Computed values

Q: What does PBEsol give for tetragonal Ta3TiRh2 (P4mm, tetragonal)?
A: The average volume per atom is 16 Å3/atom.

Q: What does r2SCAN give for rhombohedral potassium metaniobate (R-3, rhombohedral)?
A: The average volume per atom is 15 Å3/atom.
Experimentally, KNbO3 (P4mm) has a volume of 12.98 Å³/atom (diffraction).

Task: estimate the r2SCAN result for trigonal CdSn2Se2Te (P3m1, trigonal).
Answer: average volume per atom 28 Å3/atom

Q: What does PBEsol give for monoclinic CuAg2Sn (C2/m, monoclinic)?
A: The average volume per atom is 17 Å3/atom.

Task: estimate the r2SCAN result for orthorhombic Ga2AlSb3 (F222, orthorhombic).
Answer: average volume per atom 23 Å3/atom

Task: estimate the PBEsol result for tetragonal ScV2Ga4 (I4/mmm, tetragonal).
Answer: average volume per atom 15 Å3/atom

Task: estimate the vdW-DF-cx result for Ti4Ir (I4/m).
Answer: average volume per atom 16 Å3/atom

Q: What does Stillinger-Weber (force field) give for rhombohedral HgCd3S4 (R3m, rhombohedral)?
A: The average volume per atom is 25 Å3/atom.

Q: What does PET-OMat-S (machine-learned potential) give for rhombohedral BiFeO3 (R3c) (-1% biaxial strain in the (10-10) plane)?
A: The average volume per atom is 13 Å3/atom.
Experiment gives unstrained BiFeO3 (R3c) a volume of 12.48 Å³/atom (diffraction).

Q: What does GFN1-xTB (tight binding) give for trigonal GeSi3 (P3m1, trigonal)?
A: The average volume per atom is 23 Å3/atom.

Q: What does r2SCAN give for B4AsP3 (P63mc)?
A: The average volume per atom is 12 Å3/atom.

Task: estimate the LDA result for rhombohedral Pb2Sb2STe4 (R3m, rhombohedral).
Answer: average volume per atom 31 Å3/atom

Task: estimate the HSE06 result for tetragonal Co2GaAl (P4/mmm, tetragonal).
Answer: average volume per atom 11 Å3/atom

Q: What does LDA give for YZrPt (P4/nmm)?
A: The average volume per atom is 23 Å3/atom.

Q: What does HSE06+D3(BJ) give for monoclinic ZrSn2S4Se2 (Cm, monoclinic)?
A: The average volume per atom is 23 Å3/atom.

Task: estimate the PET-OMAD-S (machine-learned potential) result for La2PdZn2 (C2/m).
Answer: average volume per atom 22 Å3/atom

Task: estimate the r2SCAN result for tetragonal MgSnP2 (I-42d, tetragonal) (+1.2% uniaxial deformation along [110]).
Answer: average volume per atom 25 Å3/atom

Q: What does LDA give for ScAl4P5 (I-4)?
A: The average volume per atom is 21 Å3/atom.

Task: estimate the r²SCAN+D3(BJ) result for monoclinic InGa5Se5S (Cm, monoclinic).
Answer: average volume per atom 25 Å3/atom

Q: What does r²SCAN+SOC give for rhombohedral ScAgSeTe (R-3m, rhombohedral) (1 GPa)?
A: The average volume per atom is 24 Å3/atom.

Task: estimate the LDA result for tetragonal Ag4NiAu (P4/mmm, tetragonal).
Answer: average volume per atom 15 Å3/atom

Q: What does r²SCAN+D3(BJ) give for monoclinic Hf2TiSSe5 (Cm, monoclinic) (3 GPa)?
A: The average volume per atom is 22 Å3/atom.

Task: estimate the WC result for tetragonal TaRu5 (P4/mmm, tetragonal).
Answer: average volume per atom 14 Å3/atom

Q: What does PBEsol give for tetragonal Mg3Pt2Au (P4/mmm, tetragonal)?
A: The average volume per atom is 16 Å3/atom.

Task: estimate the r2SCAN result for triclinic SrCuAgSnSSe3 (P1, triclinic).
Answer: average volume per atom 25 Å3/atom

Q: What does PBE0 give for KMgZnBO3Br2 (R3)?
A: The average volume per atom is 23 Å3/atom.

Q: What does HSE06+D3(BJ) give for 1T-NbTe2 (P-3m1) (at 2 GPa)?
A: The average volume per atom is 23 Å3/atom.
When NbTe2 (C2/m) at ambient pressure is measured, the volume is 26.20 Å³/atom (diffraction).

Q: What does PBEsol give for tetragonal CuGaCl4 (I-4, tetragonal)?
A: The average volume per atom is 25 Å3/atom.
Experiment gives CuGaCl4 (P-42c) a volume of 24.90 Å³/atom (288 K, diffraction).

Q: What does AM05 give for tetragonal SrRuRhP2 (I-4m2, tetragonal)?
A: The average volume per atom is 18 Å3/atom.

Task: estimate the r²SCAN+SOC result for triclinic rubidium tribromide (P-1, triclinic).
Answer: average volume per atom 42 Å3/atom

Task: estimate the r2SCAN result for tetragonal TiMo3 (P4/nmm, tetragonal).
Answer: average volume per atom 16 Å3/atom

Task: estimate the PET-OMat-S (machine-learned potential) result for orthorhombic La2AuNi2 (Immm, orthorhombic).
Answer: average volume per atom 21 Å3/atom